Calculated properties

Calculations on β-FeB in Pnma with RPBE yield a magnetic moment of 0.59 μB/atom. Experimentally, it has a saturation moment per atom of 0.55 μB (beta-FeB type, 4 K, magnetometry). Calculations on hexagonal Cl6CsNi2Rb in P-6m2, #187 with GGA-PBEsol yield a magnetic moment of 0.40 μB/atom. Calculations on trigonal Cu3Ir3NiPt2 in P31m, #157 with GGA-PBEsol yield a magnetic moment of 0.07 μB/atom. Calculations on the (110) surface of MnPtSb in F-43m (11.0 Å film) with BLYP yield a magnetic moment of 1.34 μB/atom. With vdW-DF, we obtain for a slab cut parallel to the (111) plane of cobalt (≈10 Å thick, Co → Fe substitution at the outermost Co sites) a magnetic moment of 1.92 μB/atom. Calculations on the (0001) surface of Mn3Sn in P63/mmc (8.5 Å film) with GGA-PBEsol yield a magnetic moment of 1.61 μB/atom. Calculations on a (111)-oriented surface of L12 MnNi3 in Pm-3m, #221 (d_slab = 8.2 Å) with GGA-PBEsol yield a magnetic moment of 1.29 μB/atom. With GGA-PBEsol, we obtain for a (11-20)-oriented surface of hexagonal chromium(II) selenide in P6_3/mmc, #194 (d_slab = 5.5 Å) (remark: not the ground state) a magnetic moment of 1.69 μB/atom. Calculations on the (001) surface of bcc Fe in Im-3m (9.9 Å film) with LDA yield a magnetic moment of 2.42 μB/atom. Calculations on a slab cut parallel to the (100) plane of B2FeMn (~7 Å thick, indexed on the ordered crystal's axes, outermost Fe replaced by V) with GGA-PBEsol yield a magnetic moment of 0.76 μB/atom. Calculations on tetragonal CoCuMn2Sb2 in P-4m2, #115 with MS2 yield a magnetic moment of 1.33 μB/atom. Calculations on monoclinic AgCo2Cu2 in C2/m, #12 with GGA-PBEsol yield a magnetic moment of 0.66 μB/atom. Calculations on a (001)-oriented surface of monoclinic CoCrSi2 in P2_1, #4 (d_slab = 4.6 Å) with GGA-PBE yield a magnetic moment of 0.75 μB/atom. With LDA, we obtain for a 2D form of trigonal Pt3Se8V in P-3m1, #164 (2-layer slab) a magnetic moment of 0.12 μB/atom. Calculations on tetragonal Co5In2N2Ti in I4/mmm, #139 with GGA-PBEsol yield a magnetic moment of 0.49 μB/atom. Calculations on the (11-20) surface of RuIrCo in P3m1 (6.6 Å film) with GGA-PBE yield a magnetic moment of 0.46 μB/atom. Calculations on the (11-20) surface of RhCo in P-6m2 (7.8 Å film) with GGA-PBE yield a magnetic moment of 1.31 μB/atom. Calculations on Fe3Ir4In in Pmmm with GGA-PBE yield a magnetic moment of 1.54 μB/atom. With GGA-PBE, we obtain for a (100)-oriented surface of orthorhombic CoFe in Cmmm, #65 (d_slab = 9.7 Å) (remark: doubtful) a magnetic moment of 2.22 μB/atom. Calculations on the (010) surface of FeNiB2 in Pmc21 (3.9 Å film) with GGA-PBEsol yield a magnetic moment of 0.48 μB/atom. With GGA-PBEsol, we obtain for tetragonal chromium niobate in I-4m2, #119 a magnetic moment of 0.49 μB/atom. With WC, we obtain for FePt2Ni in C2/m a magnetic moment of 1.21 μB/atom. Calculations on the (110) surface of Heusler MnCo2Si in Fm-3m (7.9 Å film) with r2SCAN+rVV10 yield a magnetic moment of 1.30 μB/atom. With GGA-PBEsol, we obtain for the (10-10) surface of CoPd in R-3m (4.6 Å film) a magnetic moment of 1.13 μB/atom.